Compound & Symmetry & System & Theory & Remark & Result & experimental value \\
\hline
monoclinic Cu2O11Ta4 & C2/c & (001) facet & r2SCAN+U & may be polar & specific surface energy 1.32 J/m2 & - \\
rock-salt InP & - & - & r2SCAN & - & net spin moment 0.00 μB/atom & - \\
tetragonal KO6PbTaTi & P4/mmm & - & r2SCAN & - & ρ_calc 7.56 g/cc; cohesive energy 6.05 eV atom⁻¹ & - \\
hexagonal ClN2ScY2 & P6_3/mmc & - & r2SCAN & - & ρ_calc 5.03 g/cc; formation energy ΔEcp relative to the most competing phases 158 meV/atom; cohesive energy 5.69 eV atom⁻¹; density of states at the Fermi level 0.30 per eV per atom & - \\
hexagonal GeLiSc & P-62m & - & r2SCAN & - & visible light transmittance of a film 10 nm thick 20 %; −Re(ε)/Im(ε) at a wavelength of 633 nm 0.00; power reflection coefficient at 633 nm 53 %; reflectance difference between polarizations at 633 nm 2 points; average interband ε2 from 800 to 2500 nm 15.3; average 700–1350 nm optical absorption per particle volume for a small spherical nanoparticle in water 3.3 μm² per μm³ & - \\
rhombohedral B7Cs3O12 & R3m & - & PBEsol & - & ρ_calc 3.64 g/cc & - \\
orthorhombic CsCuNdTe3 & Cmcm & (152) facet & r2SCAN+rVV10 & - & vacuum work function 4.16 eV & - \\
orthorhombic Ge3Y & Cmmm & - & r2SCAN & - & volume 20.7 Å3/atom & - \\
orthorhombic Ce2Rb2S5 & Cmce & - & HSE06 & - & computed smallest direct gap 1.46 eV & - \\
orthorhombic perovskite HfO3Sr & Pnma & - & r2SCAN & - & compression modulus 167 GPa & - \\
rhombohedral B2BeN2 & R-3m & - & r2SCAN & - & ρ_calc 2.77 g/cc; cohesive energy 5.69 eV atom⁻¹; density of states at the Fermi level 0.104 per eV per atom & - \\
Hf3BSe2 & P63/mmc & - & r2SCAN+rVV10 & - & net spin moment 0.00 μB/atom & - \\
tetragonal BiInPt5 & P4/mmm & - & r2SCAN & - & net spin moment 0.00 μB/atom & - \\
CuBe4 & P21/m & - & anisotropic Eliashberg theory in r2SCAN & - & anisotropic Eliashberg Tc with the r2SCAN functional (incl. SOC correction, if any) 1.6 K & - \\
monoclinic MgMo2O7 & P2_1 & - & r2SCAN & - & clamped-ion permittivity ε∞ computed with the r2SCAN functional 2.81 & - \\
orthorhombic O8Se2TeTi & Ibca & - & DD-RSH-CAM with spin-orbit coupling & - & computed excess of the smallest direct bandgap over the fundamental bandgap at the DD-RSH-CAM level 0.00 eV & - \\
orthorhombic BF4NO & P2_12_12_1 & - & HSE06 & - & computed smallest direct gap 5.10 eV & - \\
hexagonal LaO6Ta3 & P6_322 & gap: HSE06, wavelength: 589, thickness: 500 & r2SCAN with independent particles and HSE06's gap, where absorption reaches 1 per μm & by direct transitions alone, 0.51 eV above the indirect gap & threshold energy hν for an absorption coefficient of 1 per micron 2.63 eV & - \\
tetragonal As4CdGa2Sn & I-4 & temperature: 300 & Boltzmann equation in r2SCAN+rVV10 & - & average κ_lat (r2SCAN+vdW, 300 K) 11.9 W/(m·K); worst-direction phonon thermal conductivity kph at 300 K (Boltzmann transport, r2SCAN) 10.92 W/(m·K); κL anisotropy (max/min) at 300 K from the r²SCAN phonon BTE 1.13; ⟨Γ/ω⟩ (phonon BTE, r2SCAN, 300 K) 0.92 %; Wigner coherence term as a fraction of the total lattice thermal conductivity at 300 K (r2SCAN, Boltzmann transport) 0.73 % & - \\
FeNi3B2 & Fmm2 & (101) surface & r2SCAN & - & specific surface energy 2.46 J/m2 & - \\
monoclinic As5Sn2 & C2/m & - & r2SCAN & - & ρ_calc 5.29 g/cc; cohesive energy 2.98 eV atom⁻¹ & - \\
monoclinic O7Ti2Tl6 & C2/m & - & r2SCAN+rVV10 & - & net spin moment 0.00 μB/atom & - \\
orthorhombic Cd2F7Ga & Pnma & - & DD-r2SCANH with spin-orbit coupling & - & energy by which the lowest direct gap exceeds the band gap with the DD-r2SCANH functional 0.07 eV & - \\
orthorhombic HfTe5 & Cmcm & temperature: 300 & Boltzmann equation in PET-MAD, on a structure that the potential relaxed and DFT didn't & without scattering by electrons & orientationally averaged κph at T = 300 K from the BTE with MLIP force constants 1.58 W/(m·K); highest principal lattice thermal conductivity at 300 K from the Peierls–Boltzmann equation with a machine-learned force field 3.04 W/(m·K); lattice contribution to the thermal conductivity at 300 K, minimized over direction (Boltzmann equation, ML interatomic potential) 0.26 W/(m·K); lattice thermal conductivity anisotropy ratio κ_max/κ_min at 300 K (BTE, machine-learned potential) 11.56; MLIP-BTE average κ_lat at 300 K with no isotope scattering 1.60 W/(m·K); BTE-calculated a-axis lattice thermal conductivity κL at T = 300 K using a machine learning potential (MLP) 3.04 W/(m·K) & thermal conductivity 0.41 W/(m K) (single crystal, along b, 295 K, time-domain thermoreflectance) \\
rhombohedral F3N & R3m & (11-23) facet & r2SCAN+rVV10 & - & specific surface energy 0.07 J/m2 & - \\
hexagonal Ag2CuZn3 & P-62m & - & G0W0 from r2SCAN & - & G0W0 electron lifetime at 2 eV 16.3 fs; inelastic mean free path (IMFP) of 2 eV electrons from G₀W₀ 14.6 nm; inelastic mean free path (IMFP) of 5 eV electrons from G₀W₀ 3.1 nm; hot-hole lifetime at 2 eV (G0W0) 16.7 fs; G0W0 hole inelastic mean free path at 2 eV 12.9 nm & - \\
tetragonal Be3MgSe4 & I-42m & - & r2SCAN & - & ρ_calc 3.96 g/cc; formation energy ΔEcp relative to the most competing phases 55 meV/atom; cohesive energy 3.92 eV atom⁻¹ & - \\
Pr23Ir7Tl4 & P63mc & - & r2SCAN & - & volume 29.8 Å3/atom & - \\
tetragonal AlAs4BeInSi & I-4 & - & r2SCAN+rVV10 & - & ΔHf -0.36 eV atom⁻¹ & - \\
NbVO4 & I41md & - & r2SCAN+U & - & compression modulus 222 GPa & - \\
Nb2GaN & P63/mmc & - & r2SCAN & - & volume 13.8 Å3/atom & - \\
monoclinic CaGeN3NaSr & C2/m & - & r2SCAN & - & modulus of rigidity (G) 50 GPa; Young's modulus 126 GPa & - \\